Computed values

1. La2PtSe (space group R-3m): hybrid DFT (HSE06) density of states within about 0.2 eV of the Fermi level 0.440 states/eV per atom
2. AuPd₂Zn (space group #123): rMS-RPBEl (remark: doubtful) mean Fermi velocity 4.815 10⁵ m/s
3. VRuAuZn (space group #216): MACE-MPA-0 (machine-learned potential) (remark: without LO-TO splitting) highest zone-center phonon frequency 183 cm-1
4. AcInSe₂ (space group #11): DFT (r2SCAN) volume 29.0 Å³/atom
5. HgBiSbF₈ (space group #8): DFT (PBEsol) volume 15.9 Å³/atom
6. Ba₂SrNiO₄ (space group #15): DFT (PBEsol) (remark: doubtful) hole mass (harmonic mean over directions) 3.941 m_e
7. Y₆Al₂C (space group #225), in the Y₆Al₂O lattice: DFT (PBEsol) density of states within about 0.2 eV of the Fermi level 0.646 states/eV per atom
8. Ru2CuAl (space group P4/mmm): DFT (r2SCAN) volume 12.9 Å³/atom
9. Li₂Mg₂InGaO₆ (space group #5): SG4 volume 9.6 Å³/atom
10. Hf₂V₂CN₃ (space group #123): r2SCAN-L computed band gap 0.00 eV
11. TaNbGe (space group Fmmm): SevenNet-l3i5 (machine-learned potential) lowest optical phonon at the zone centre (negative if imaginary) 83.61 cm⁻¹
12. BaV2As2O11 (space group R-3m), on the lattice of BaTa2As2O11: DFT (PBEsol) lowest optical phonon at the zone centre (negative if imaginary) -570.5 cm⁻¹
13. gamma-gallium selenide, uniaxial strain ε = +1% along [11̄00]: SOGGA computed smallest direct gap 0.849 eV; vs expt.: unstrained GaSe (R3m): band gap = 2.0 eV
14. In₂AlN₃ (space group #119), +0.75% equibiaxial strain in (001): GW (G₀W₀@r2SCAN) computed band gap 1.41 eV
15. ScAlPAs (space group #160), +0.5% equibiaxial strain in (112̄0): MS-B86bl volume 25.2 Å³/atom
16. HfIrCuAl (space group #44): r2SCAN+rVV10 density of states within about 0.4 eV of the Fermi level 0.531 states/eV per atom
17. PdB (space group #63): DFT (PBEsol) density of states within about 0.2 eV of the Fermi level 0.332 states/eV per atom, mean Fermi velocity 5.471 10⁵ m/s
18. Na₂LiTaO₄ (space group #8): BLYP volume 12.3 Å³/atom
19. CuBiOTe (space group #129), uniaxial strain ε = +0.75% along [100]: DFT (PBEsol) lowest optical phonon at the zone centre (negative if imaginary) 46.69 cm⁻¹
20. TiAu4Ag (space group C2/m): DFT (PBEsol) mean distance from the Ti site to its 10 nearest neighbours 2.825 Å
21. HfTiP (space group #189): HSE12 computed band gap 0.00 eV
22. ZrTiCSe (space group #187): DFT (PBEsol) phonon-limited resistivity at 300 K 18.1 μΩ cm
23. SbPO₂F₆ (space group #2): PBE0+SOC computed smallest direct gap 7.739 eV
24. EuNiZnAl₂ (space group #107): DFT (r2SCAN) transverse speed of sound in a polycrystal 2.473 km/s, elastic Debye temperature 312.0 K